Computed values

Calculations on Lu₄PdPtN₄ (space group Cmmm) with HSE06 yield a D(E) averaged from about 0.2 eV below to about 0.2 eV above EF of 0.037 states/eV per atom.
Calculations on C₁₀H₈As₃O₆Ta (space group C2) with rVV10 yield a mean atomic volume of 13.5 A^3/atom.
With r2SCAN, we obtain for CSi₃ (space group Pmmn) a D(E) averaged from about 0.2 eV below to about 0.2 eV above EF of 0.047 states/eV per atom.
With MACE-MPA-0 (machine-learned potential), we obtain for Pd₆Mn₅Fe (space group C2/m) (remark: not the ground state) a ΔHf of -0.10 eV atom⁻¹.
Calculations on PtTaNbTe6 (space group Cm) (+1.5% biaxial strain in the (001) plane) with rVV10 yield a D(E) averaged from about 0.2 eV below to about 0.2 eV above EF of 0.285 states/eV per atom, an energy difference ΔE with respect to the unstrained lattice of 2.819 meV per atom and a half-trace of the in-plane stress tensor (compression negative) of 1.008 GPa.
Calculations on Sc5GaTe4 (space group I4/m) (at 2 GPa) with r2SCAN yield a D(E) averaged from about 0.2 eV below to about 0.2 eV above EF of 0.469 states/eV per atom.
Calculations on Ti2PtAl3 (space group P63/mmc) with MACE-MPA-0 (machine-learned potential) (remark: without LO-TO splitting) yield a highest Γ-point phonon frequency of 434 1/cm.
With SevenNet-l3i5 (machine-learned potential), we obtain for RuCoGe2Si2 (space group R-3m) (remark: without LO-TO splitting) a highest Γ-point phonon frequency of 352 1/cm.
With r²SCAN+rVV10, we obtain for Tl2SnF2Cl4 (space group C2/m) (-2% biaxial strain in the (001) plane) a harmonic mean of the directional hole effective masses of 0.778 m_0, an energy difference ΔE with respect to the unstrained lattice of 1.961 meV per atom and a half-trace of the in-plane stress tensor (compression negative) of -0.544 GPa.
With r²SCAN+rVV10, we obtain for Sb₅Te₂ (space group I4/mmm) (remark: doubtful: it includes the strain energy of another functional's geometry) a ΔHf of 0.22 eV atom⁻¹.
Calculations on Fe2PtNi9 (space group P4/mmm) with SCAN+rVV10 (remark: doubtful: it includes the strain energy of another functional's geometry) yield a ΔHf of -0.14 eV atom⁻¹.
With PBEsol, we obtain for UPd5Al2 (space group I4/mmm) a mean atomic volume of 15.6 A^3/atom.
Calculations on LaCo3PtC (space group P6/mmm) with PBE yield a ΔHf of -0.29 eV atom⁻¹.
Calculations on YI₃O₉ (space group P2₁/c) with PBEsol yield a mass density of 5.456 g/cm3, a mean nearest-neighbour distance of 1.878 Å, a unit-cell parameter a of 8.636 Å, a cell length b of 5.860 Å, a length of lattice vector c of 16.25 Å and a β (conventional cell) of 114.7 deg. Measurements on YI3O9 (P21/c) find a = 8.685, b = 5.964 Å (P21/n cell, on the paper's own axes). Measurements on YI3O9 (phase not stated) find a density of 5.26 g/cm³ (calculated X-ray density).
With r2SCAN, we obtain for AgCu₅P (space group P4/mmm) (+1.2% biaxial strain parallel to (100)) a length of lattice vector c of 6.286 Å, a mass density of 8.114 g/cm3, a mean nearest-neighbour distance of 2.418 Å, a minimum first-shell coordination distance d_min of Ag of 2.654 Å, a longest Ag bond length in the first coordination shell of 2.727 Å and a perpendicular strain ε⊥ along the (100) normal of -1.450 %.
Calculations on AgPt₃Cu₂Al₃ (space group Pmm2) with MACE-MPA-0 (machine-learned potential) yield a softest optical mode frequency at q = 0 (negative if unstable) of -162.0 1/cm.